Crystal & Symmetry & Method & Remark & Result & experimental value \\
\hline
ScYN$_2$ & C2/m, monoclinic & LDA & - & crystal density 5.377 g/cm^3; average nearest-neighbor distance 2.269 Å; lattice parameter a 10.87 Å; unit-cell edge length b 3.280 Å; c lattice constant 5.697 Å; interaxial angle β in the conventional cell 100.1 deg & - \\
ZrSiO$_4$ & I4$_1$md, tetragonal & LDA & doubtful & crystal density 5.029 g/cm^3 & ZrSiO4 (zircon, I41/amd): density 4.6 g/cm³ (298 K) \\
PbGeAs$_2$ & R3m, rhombohedral & PBE+D3(BJ) & - & crystal density 5.937 g/cm^3; average nearest-neighbor distance 2.528 Å; lattice parameter a 3.982 Å; c lattice constant 26.26 Å; average Ge-site bond length (4 nearest neighbors) 2.507 Å & - \\
ScAl$_5$N$_6$ & P3m1, trigonal & PBEsol & - & crystal density 3.304 g/cm^3; average nearest-neighbor distance 1.911 Å; lattice parameter a 3.168 Å; c lattice constant 15.26 Å; average Sc-site bond length (4 nearest neighbors) 2.032 Å & - \\
YAg$_2$InH$_8$ & I-4, tetragonal & PBEsol & - & crystal density 5.685 g/cm^3; average nearest-neighbor distance 1.878 Å; lattice parameter a 4.813 Å; c lattice constant 10.78 Å; average In-site bond length (4 nearest neighbors) 1.840 Å & - \\
RhCd & P6$_3$/mmc, hexagonal & PBEsol & - & crystal density 9.177 g/cm^3; average nearest-neighbor distance 2.591 Å; lattice parameter a 4.318 Å; c lattice constant 4.826 Å; average Cd-site bond length (6 nearest neighbors) 2.770 Å & - \\
Sn$_3$C & P3m1, trigonal & PBEsol & - & crystal density 6.663 g/cm^3; average nearest-neighbor distance 2.349 Å; lattice parameter a 3.423 Å; c lattice constant 9.040 Å; average distance from the Sn site to its first coordination shell 2.726 Å & - \\
Co3InN & Pm-3m & PBE & - & crystal density 8.909 g/cm^3; average nearest-neighbor distance 2.083 Å; lattice parameter a 3.848 Å; average Co-site bond length (2 nearest neighbors) 1.924 Å & a = 3.854 Å (powder diffraction) \\